Simulation summary

- In4Al2B2Sb7As [No. 44]: PBEsol cell volume per atom 27.9 A^3/atom
- CsRb3Au4O4 [No. 44]: HSE06 cell volume per atom 25.5 A^3/atom
- Sr2FeRuO6 [No. 225]: PET-OMat-S (machine-learned potential) cell volume per atom 12.4 A^3/atom
- Mn2PtAg [No. 22]: PBEsol cell volume per atom 14.8 A^3/atom
- TiAu9 [No. 12]: EAM (force field) cell volume per atom 17.2 A^3/atom
- CdHg4Se4Te [No. 119]: PET-OMat-S (machine-learned potential) cell volume per atom 31.8 A^3/atom
- Pd3Zn2O8 [C2/m]: r2SCAN cell volume per atom 11.3 A^3/atom
- AlGaS2F2 [No. 6]: r2SCAN+D3(BJ) cell volume per atom 19.0 A^3/atom
- NbW [No. 129]: r2SCAN+SOC cell volume per atom 16.8 A^3/atom
- InAu2SnBi [No. 12]: r2SCAN cell volume per atom 25.3 A^3/atom
- Bi2SSe2 [No. 12]: PET-OMat-S+D3(BJ) (machine-learned potential) cell volume per atom 27.3 A^3/atom
- BaMg2Bi2 [No. 139]: r2SCAN cell volume per atom 32.6 A^3/atom; vs expt.: BaMg2Bi2 (P-3m1): volume = 33.63 Å³/atom (diffraction)
- NaLiRaSnSe4 [No. 82]: PET-MAD-S 1.6 (machine-learned potential) cell volume per atom 29.9 A^3/atom
- Sr4Pd4Au4As4Bi3Sb [No. 107]: HSE06 cell volume per atom 23.7 A^3/atom
- ordered Mg0.25Cd0.75Se [No. 215]: LDA cell volume per atom 26.6 A^3/atom
- Sn3GeS4Se4 [No. 6]: PET-OMat-S+D3(BJ) (machine-learned potential) cell volume per atom 23.5 A^3/atom
- BaSrAgSb [No. 216]: r2SCAN cell volume per atom 33.8 A^3/atom
- PrNi5 [P6/mmm]: PBEsol cell volume per atom 13.1 A^3/atom; vs expt.: volume = 14.17 Å³/atom (diffraction)
- Si2S3O [No. 5]: r2SCAN cell volume per atom 20.6 A^3/atom
- TiZrTaSe6 [No. 146]: r2SCAN+D3(BJ) cell volume per atom 23.1 A^3/atom
- MnVCrWO8 [Cmm2]: r2SCAN cell volume per atom 10.4 A^3/atom
- KSrBi [No. 129]: PET-OMAD-S (machine-learned potential) cell volume per atom 44.6 A^3/atom
- Ra2PdO3 [No. 71]: r2SCAN cell volume per atom 18.9 A^3/atom
- TaRuFeAl [F-43m]: PET-OMat-S+D3(BJ) (machine-learned potential) cell volume per atom 13.5 A^3/atom
- Hf3RhCoCuAl3 [P-6]: r2SCAN cell volume per atom 15.9 A^3/atom
- Ta2AlC [Cmcm]: r2SCAN cell volume per atom 14.3 A^3/atom
- CaNiSb2 [No. 129]: PBEsol cell volume per atom 22.4 A^3/atom
- Ba2YO3F [P4/nmm]: PBEsol cell volume per atom 18.2 A^3/atom
- Na3TeF [Pm-3m]: WC cell volume per atom 20.5 A^3/atom
- chalcopyrite zinc germanium arsenide [No. 122]: r2SCAN cell volume per atom 22.5 A^3/atom; vs expt.: volume = 22.40 Å³/atom (diffraction)
- manganese thiogallate [No. 160]: rev-vdW-DF2 cell volume per atom 20.3 A^3/atom; vs expt.: MnGa2S4 (C2/c): volume = 20.77 Å³/atom (diffraction)
- Nb3W [No. 123]: PBEsol cell volume per atom 16.9 A^3/atom